Computed values

Rb2S in Pnma
functional: PET-OMat-S (machine-learned potential)
cell volume per atom: 36.6 Å³ per atom
expt.: Rb2S (Fm-3m): volume = 37.31 Å³/atom (diffraction)

Ga2InPAs2 in Imm2
functional: PBE
cell volume per atom: 24.5 Å³ per atom

InGaAl6 in Immm
functional: PET-OMat-S (machine-learned potential)
cell volume per atom: 18.2 Å³ per atom

W2NbTaS4Se4 in P-6m2
functional: GFN1-xTB (tight binding)
cell volume per atom: 17.4 Å³ per atom